Crystal, Space group, Case, Theory, Theoretical bandgap [eV], observed
ordered RuGe₀.₅Si₀.₅, P2₁, +0.75% [010] uniaxial strain, r2SCAN, 0.2, "unstrained RuGe0.5Si0.5 (alloy, P213): band gap = 0.2 eV (electrical transport)"
ScIn₂YN₄, P3m1, -, GW (G₀W₀@PBEsol), 1.3, -
Co2GaAl, P4/mmm, -, RPBE, 0.0, -
ordered MgCdPBr₀.₅Cl₀.₅, C2, +1% [010] uniaxial strain, HSE06@PBE, 2.4, -
strontium magnesium tungstate (Sr₂MgWO₆), Fm3̄m, -, HSE06@PBE, 4.7, "Sr2MgWO6 (phase not stated): optical gap = 3.6 eV (absorption onset, approximate)"
pretulite (scandium orthophosphate), -, -, HSE06, 6.8, "optical gap = 7.5 eV (powder, exciton peak in VUV luminescence excitation spectrum)"
Al2B3N5, C2, -, PBE+D3(BJ), 3.3, -
InGa2AlAs4, Cm, +1.5% uniaxial strain along [001], GW (G₀W₀@PBE), 1.4, -